DFT results

formula & space group & case & method & remark & result & lab value \\
\hline
BaSeS$_3$ & P2$_1$/m & - & DFT (PBEsol) & - & shortest distance between two atoms 2.204 Å & - \\
CsLiH$_4$SO$_5$ & Cm & V$_{H}$[0] defect (site 2 of 3), 24-atom cell & HSE06@PBE & - & computed widest gap near the Fermi level 4.588 eV; computed gap between filled and empty levels 1.089 eV; net spin moment of the cell 1 μB; largest spin moment on one atom 0.161 μB & - \\
ordered Ga$_{0.5}$Al$_{0.5}$N & P3m1 & (11$\bar{2}$0) slab, 7.9 Å film & GLLB-SC & - & computed band gap 4.32 eV & - \\
laurite (RuS$_2$) & - & (001) slab, 8.4 Å film & DFT (PBEsol) & - & surface energy 1.41 J/m2 & - \\
InGa2P3 & I-4m2 & Ge substituting for Ga, 1 in 10 & DFT (PBE) & - & computed widest gap near the Fermi level 1.053 eV; computed gap between filled and empty levels 0.000 eV & - \\
BC8 Ge & - & Al$_{Ge}$ defect, 1 in 32 & DFT (PBEsol) & - & density of states within about 0.4 eV of the Fermi level 0.186 states/eV per atom & - \\
beta-GaSe & - & two-dimensional (2D) nanosheet, 3 layers & PBE+D3(BJ) & - & cleavage energy 0.30 J/m2 & - \\
Cs$_3$Sn$_2$PbI$_9$ & P$\bar{3}$m1 & - & DFT (PBEsol) & doubtful: the cell and its end members may not have kept one structure & energy of mixing from CsSnI3 and CsPbI3 in the Pm-3m structure 0.896 meV/atom & - \\
TaFe$_2$ & Fd$\bar{3}$m & V$_{Fe}$[0] defect, 24-atom cell, Fe-rich & PET-OMat-S (machine-learned potential) & - & formation energy 2.04 eV & - \\
NbSSe & R3m & - & WC & - & computed band gap 0.00 eV & - \\
ZrSiO$_4$ & I$\bar{4}$m2 & (100) slab, 5.6 Å film & DFT (PBE) & - & electron affinity 2.61 eV & - \\
Na$_2$PtH$_6$ & Fm$\bar{3}$m & (110) slab, 10.2 Å film & PBE0@PBE & - & electron affinity 1.95 eV & - \\
TiCo$_4$Al & F$\bar{4}$3m & - & DFT (r2SCAN) & - & density of states within about 0.4 eV of the Fermi level 1.222 states/eV per atom & - \\
Al4Se3S & P3m1 & Cd substituting for Al (site 2 of 4), 1 in 16 & PET-OMat-S+D3(BJ) (machine-learned potential) & - & substitution energy 1.02 eV & - \\
LaCuOSe & P4/nmm & neutral Cu-on-Se antisite, 32-atom cell & DFT (r2SCAN) & - & computed widest gap near the Fermi level 0.858 eV; computed gap between filled and empty levels 0.000 eV & undoped LaCuOSe (P4/nmm): band gap 2.82 eV \\
La$_3$CuGeSe$_7$ & P6$_3$ & Cu$_{Se}$[0] defect (site 1 of 3), 24-atom cell & PBE+D3(BJ) & - & net spin moment of the cell 0.996 μB; largest spin moment on one atom 0.088 μB & - \\